Simulation summary

rhombohedral MgGeN2 (R-3m); PBEsol on HSE06 bands + spin-orbit coupling; spherically averaged electron mobility μn (300 K): 414.4 cm²/(V s); basal-plane electron mobility at 300 K: 461.3 cm²/(V s); electron mobility along the c axis at 300 K: 320.5 cm²/(V s); average electron mobility in the strained plane at 300 K: 390.9 cm²/(V s); out-of-plane electron mobility at 300 K under in-plane strain: 461.3 cm²/(V s); isotropically averaged hole mobility (T = 300 K): 73.32 cm²/(V s)
orthorhombic ordered VW0.5Mo0.5Si2 (Pmm2); MACE-MPA-0 (machine-learned potential); enthalpy of formation: -0.21 eV per atom
trigonal ordered Sn0.25Ge1.75C (P3m1), +0.5% uniaxial deformation along [11-20]; r²SCAN; average lateral strain: -0.113 %
trigonal LuScCu2O4 (P-3m1); GGA-PBEsol (remark: without LO-TO splitting); top zone-centre optical mode: 739 cm-1
orthorhombic V2NiSi2 (Immm); r²SCAN (remark: without LO-TO splitting); top zone-centre optical mode: 550 cm-1
hcp Fe (P63/mmc), -0.75% biaxial strain in the (11-20) plane; EAM (force field); lowest zone-centre optic mode frequency (negative when imaginary): 111.7 cm-1
ZrTiSe3Te (P3m1); OFR2; density of states N(E) averaged over approximately EF ± 0.2 eV: 0.235 states/eV per atom
L12 FePt3 (Pm-3m), +0.8% biaxial strain in the (001) plane; GGA-PBEsol (remark: not the ground state); theoretical bandgap energy: 0.00 eV
orthorhombic TaRh (Pmma); HISS; theoretical bandgap energy: 0.00 eV; vs experiment: TaRh (phase not stated): band gap 0 eV (a metal, no gap)
Zn2SiO4-III (Pnma), +3% shear strain between [001] and [010]; PET-OMat-S+D3(BJ) (machine-learned potential); strain energy per atom: 1.305 meV per atom; τ: 1.115 GPa
antiperovskite Ca3SnO, ε_biax = +1.5% in the (110) plane; r²SCAN; mean atomic volume: 22.9 Å^3/atom; vs experiment: unstrained Ca3SnO (Pm-3m): volume 22.59 Å³/atom (diffraction)
TlCuSe (P4/nmm); DFT-LDA; lowest zone-centre optic mode frequency (negative when imaginary): 31.79 cm-1